r2SCAN+SOC predicts that rhombohedral SrIrZnSn (R3m) has a volume of 24 Å³ per atom.
r2SCAN predicts that trigonal Hf₄In₂BN(101̄0) surface (P3̄m1) (film thickness 5.8 Å) has a surface formation energy of 2.1 J/m2.
r2SCAN+rVV10 predicts that a neutral Se interstitial in monoclinic MnSe₂O₅ (C2/c) (relative to the pure elements, supercell of 32 atoms) has a formation energy of 2.9 eV.
LDA predicts that the neutral F vacancy (site 2 of 3) in triclinic CrGe₂F₆ (P1̄) (relative to the pure elements, supercell of 36 atoms) (remark: doubtful: it includes the strain energy of another functional's geometry) has a formation energy of 4.7 eV.
r2SCAN gives rhombohedral Cd₄Zn₃S₆Se (R3m) an a-axis lattice constant of 4.013 angstrom and a lattice parameter c of 70.00 angstrom.
PBEsol predicts that Ni3Sn4 (P-1) has a DOS near E_F (about ±0.4 eV) of 0.437 states/eV per atom.
r2SCAN+SOC gives Hf2ZrNbN4 (Pmm2) a DOS near E_F (about ±0.4 eV) of 0.318 states/eV per atom.
EAM (force field) gives tetragonal WCo₂Ni (I4/mmm) (remark: doubtful: it relaxed to a cell whose proportions differ from the given one's by over 8%) a volume of 12 Å³ per atom.
r2SCAN predicts that a (101̄0) thin film of RhIn₂ (about 13 Å thick, with gallium in place of the outermost indium) has a DOS near E_F (about ±0.2 eV) of 0.442 states/eV per atom.
r2SCAN predicts that monoclinic BaI₂O₆(110) surface (C2/c) (film thickness 12.3 Å) has a surface formation energy of 0.3 J/m2.
PBEsol gives orthorhombic V₅Si(100) surface (Cmmm) (film thickness 8.1 Å) a DOS near E_F (about ±0.2 eV) of 0.985 states/eV per atom.
r2SCAN gives orthorhombic Hf₆MnZn₅ (Immm) a DOS near E_F (about ±0.4 eV) of 0.424 states/eV per atom.
HSE06 gives monoclinic Sr₂Pb₄TeSe₅ (C2/m) a formation enthalpy of -1.1 eV atom⁻¹.
PBEsol predicts that a neutral Cu interstitial defect in trigonal NaSnGaF₆ (P312) (27-atom supercell) has a net μ_spin per cell of 1 Bohr magnetons and a largest local magnetic moment (spin contribution) of 0.378 Bohr magnetons.
r2SCAN predicts that Ca substituting for Sr (site 1 of 2) in Sr2CuGa (R3m) (1 in 14) has a substitution energy of 0.0 eV.
HSE06 predicts that the (010) surface of Ga2Al3As5 (Cm) (4.0 Å film) has a theoretical direct band gap of 2.642 eV.
HSE06 predicts that orthorhombic Ca₂Pd₃AuGa₄ (C222) has a DOS near E_F (about ±0.4 eV) of 0.418 states/eV per atom.
PBEsol predicts that a neutral Sb vacancy (site 3 of 7) in In2Ga5Sb7 (P1) (28-atom cell, from the pure elements) has a formation energy of 2.1 eV.
Measurements on undoped MgGeO3 (Pbca) find an optical gap of 5.68 eV (polycrystal, 295 K, diffuse reflectance). evGW0@r2SCAN gives Pb substituting for Ge in post-perovskite MgGeO3 (Cmcm) (1 in 6) a theoretical width of the largest electronic gap close to E_F of 4.213 eV and a theoretical electronic gap between occupied and empty levels of 4.213 eV.
HSEsol predicts that a neutral He interstitial defect in trigonal CoNi₂Ga₆ (P3̄m1) (36-atom supercell) (remark: doubtful: the cell's symmetry or starting geometry may have kept it from a lower structure) has a DOS near E_F (about ±0.4 eV) of 0.333 states/eV per atom.
MS-PBEl gives tetragonal SrMg₂Sn₂(100) surface (P4/nmm) (film thickness 7.1 Å) an electron affinity χ of 2.8 eV.
HSE06 gives tetragonal Mo₅Ag₂ (I4/mmm) a DOS near E_F (about ±0.4 eV) of 0.633 states/eV per atom.
r2SCAN+rVV10 gives a neutral Fe vacancy (next to 8 Fe) in Fe7Pt (Im-3m) (32-atom cell) a DOS near E_F (about ±0.4 eV) of 0.512 states/eV per atom, a spin polarization around the Fermi energy of -50.05 %, a net μ_spin per cell of 77.81 Bohr magnetons and a largest local magnetic moment (spin contribution) of 3.078 Bohr magnetons.
HSE06 predicts that MgSnP2O8 (C2/m) has an absorption edge at α = 10 μm⁻¹ of 6.578 eV, a reflectance at 589 nm of 6.052 %, a RI at 589 nm of 1.653, an extinction coefficient at 589 nm of 0.000, a RI at 193 nm of 1.955 and an extinction coefficient at 193 nm of 0.081.